According to HSE06@PBE, a two-dimensional crystal of monoclinic ordered Hf0.5Zr0.5S2 (C2/m) (4 layers) has an electron affinity of 5.0 eV.
According to DFT-r2SCAN, the (11-20) facet of rhombohedral Br1 K1 O3 (R3m) (11.8 Å film) has an electron affinity of 2.2 eV.
According to DFT-PBE, the (1 0 0) facet of tetragonal ordered Ba0.5Sr0.5F2 (P4/nmm) (6.3 Å film) has an electron affinity of 0.8 eV.
At the DFT-r2SCAN level, the (1 1 0) facet of zinc-blende InP (F-43m) (18.7 Å film) shows an electron affinity of 4.0 eV. Experimentally, it has an electron affinity of 4.51 eV ((110) face, photoemission ionisation energy less the band gap).
At the r2SCAN+D3(BJ) level, a sheet of tolbachite (CuCl2) (C2/m) (4 layers) shows an electron affinity of 6.4 eV.
According to DFT (LDA), neutral antisite Se on the Mo sublattice in a sheet of Mo1 Se2 (36-atom cell) has an electron affinity of 5.0 eV.
According to DFT-PBE, the (0001) facet of beta-Si3N4 (5.9 Å film) has an electron affinity of 3.9 eV. Experimentally, Si3N4 (amorphous) has an electron affinity of 2.1 eV.
At the DFT-r2SCAN level, a two-dimensional crystal of trigonal Ge2 Sb1 Sc1 Se5 (P3m1) (1 layer) (remark: doubtful) shows an electron affinity of 5.5 eV.
At the PW91 level, the (11-20) surface of PbSiC2 (P3m1) (6.8 Å film) shows an electron affinity of 4.7 eV.
At the DFT (LDA) level, the (11-20) facet of rhombohedral Ga1 N1 (R-3m) (9.4 Å film) shows an electron affinity of 4.1 eV. Experimentally, Ga1 N1 (P63mc) has an electron affinity of 4 eV.
At the DFT-PBE level, the (1 0 0) facet of tetragonal As1 Be1 Li1 (P4/nmm) (3.7 Å film) shows an electron affinity of 2.5 eV.
According to vdW-DF-cx, the (1 1 0) facet of zinc-blende Si0.5Ge0.5 (5.9 Å film, hydrogen-capped) has an electron affinity of 3.1 eV.
At the optB86b-vdW level, a two-dimensional crystal of monoclinic Pt1 S3 Se3 Sn2 (Cm) (2 layers) (remark: doubtful) shows an electron affinity of 4.9 eV.
At the DFT-PBE level, the (0 0 1) facet of anatase HfO2 (13.2 Å film) shows an electron affinity of 2.4 eV. As measured, HfO2 (phase not stated) has an electron affinity of 2.7 eV.
At the DFT-PBE level, the (11-20) facet of rhombohedral Li2 O6 Sb1 Ta1 (R-3) (10.4 Å film) shows an electron affinity of 4.9 eV.
At the HSE06@PBE level, the (11-20) surface of BaCa2Sb2 (P-3m1) (7.6 Å film) shows an electron affinity of 2.6 eV.
According to r2SCAN+rVV10, the (11-20) facet of rhombohedral B1 In1 P2 (R3m) (5.4 Å film) has an electron affinity of 4.1 eV.
At the DFT (LDA) level, a two-dimensional crystal of monoclinic ordered MoS1.5Te0.5 (Cm) (2 layers) shows an electron affinity of 4.3 eV.
According to DFT-r2SCAN, the (11-20) surface of Ge3Si (P3m1) (6.0 Å film, hydrogen-capped) has an electron affinity of 3.0 eV.
According to DFT (LDA), the (1 1 0) facet of chalcopyrite CdGeAs2 (4.2 Å film) has an electron affinity of 4.6 eV.
At the PBE+rVV10L level, a two-dimensional crystal of monoclinic Al1 Cl3 (C2/m) (3 layers) shows an electron affinity of 2.5 eV.
At the vdW-DF-cx level, the (0 0 1) facet of tetragonal rutile SnO2 (6.4 Å film) shows an electron affinity of 6.2 eV. In experiments on SnO2 (P42/mnm), the electron affinity is 4.8 eV.
According to DFT-r2SCAN, a two-dimensional crystal of orthorhombic ordered WSe1.5Te0.5 (Pmn2_1) (2 layers) (remark: doubtful) has an electron affinity of 3.4 eV.
At the DFT-PBEsol level, the (1 0 0) facet of tetragonal Cd3 Se1 Te2 (I-4m2) (4.5 Å film) shows an electron affinity of 3.6 eV.